First-principles data

Ag2GeS3 [Cmc21] by BLYP => computed E_gap 0.2 eV [measured: band gap 2.04 eV (powder, UV-vis diffuse reflectance)]